| Crystal | Space group | Case | measured | Functional | Result |
|---|---|---|---|---|---|
| ordered Ge₀.₁₂₅Si₀.₈₇₅ | R3 | -0.5% biaxial strain parallel to (0001) | - | GFN1-xTB (tight binding) | density of states N(E) averaged over approximately E_F ± 0.2 eV 0.124 states/eV per atom; energy difference ΔE with respect to the unstrained lattice 0.493 meV per atom; mean in-plane normal stress in the tension-positive convention -0.677 GPa |
| Mn₂Ir₃Pt₃B₂ | P4mm | - | - | PBEsol | density of states N(E) averaged over approximately E_F ± 0.2 eV 0.495 states/eV per atom; spin polarisation in the vicinity of the Fermi level 30.52 %; max. atomic spin moment m_s 4.185 μ_B |
| hcp Mg | P63/mmc | - | - | PBE | density of states N(E) averaged over approximately E_F ± 0.2 eV 0.400 states/eV per atom |
| Fe2CoNi5 | Pmmm | - | - | WC | density of states N(E) averaged over approximately E_F ± 0.2 eV 0.629 states/eV per atom; spin polarisation in the vicinity of the Fermi level -54.51 %; max. atomic spin moment m_s 2.746 μ_B |
| CuIn | Pm-3m | lattice parameters set to AgIn values | - | PBE | density of states N(E) averaged over approximately E_F ± 0.2 eV 0.445 states/eV per atom; mean Fermi speed 11.15 10⁵ m/s; elastic stiffness c11 20.06 GPa; elastic stiffness c12 19.49 GPa; elastic stiffness c44 -10.85 GPa |
| GdGa | Cmcm | +0.5% biaxial strain in the (001) plane | GdGa (Cmcm): ordered moment = 6.7 μB (for Gd, give or take 0.4, at 3.6 K, by neutron diffraction, on a powder) | PBEsol | density of states N(E) averaged over approximately E_F ± 0.2 eV 0.833 states/eV per atom; mean Fermi speed 2.885 10⁵ m/s; spin polarisation in the vicinity of the Fermi level -3.23 %; max. atomic spin moment m_s 6.922 μ_B; energy difference ΔE with respect to the unstrained lattice 0.321 meV per atom; mean in-plane normal stress in the tension-positive convention 0.543 GPa |
| W₂Mo | P-3m1 | - | - | optB88-vdW | density of states N(E) averaged over approximately E_F ± 0.2 eV 0.518 states/eV per atom; mean Fermi speed 7.856 10⁵ m/s |
| TiMoTe₄ | P-6m2 | - | - | rVV10 | density of states N(E) averaged over approximately E_F ± 0.2 eV 0.317 states/eV per atom |
| Cu₂Ag₄GaSi | R-3m | - | - | PBE | density of states N(E) averaged over approximately E_F ± 0.2 eV 0.282 states/eV per atom |
| TiNbRu₄Al₂ | P4/mmm | - | - | PBEsol | density of states N(E) averaged over approximately E_F ± 0.2 eV 0.567 states/eV per atom |
| Y₂Fe₂O₃S₃ | P-4m2 | - | - | PW91 | density of states N(E) averaged over approximately E_F ± 0.2 eV 0.675 states/eV per atom; spin polarisation in the vicinity of the Fermi level -57.38 %; max. atomic spin moment m_s 2.100 μ_B |
| SnSi3C2Ge2 | Cmm2 | - | - | SCAN | density of states N(E) averaged over approximately E_F ± 0.2 eV 0.194 states/eV per atom |
| ReMoO6 | - | sheet | - | PBE | density of states N(E) averaged over approximately E_F ± 0.2 eV 0.174 states/eV per atom |
| Zn₃S₂Se | P-3m1 | - | - | r2SCAN | density of states N(E) averaged over approximately E_F ± 0.2 eV 0.120 states/eV per atom |
| Hf₄CN₃ | Cmmm | +1.5% strain applied along the [010] axis | - | PBE | density of states N(E) averaged over approximately E_F ± 0.2 eV 0.242 states/eV per atom |
| Li2CuO2 | C2/c | - | - | WC | density of states N(E) averaged over approximately E_F ± 0.2 eV 0.600 states/eV per atom |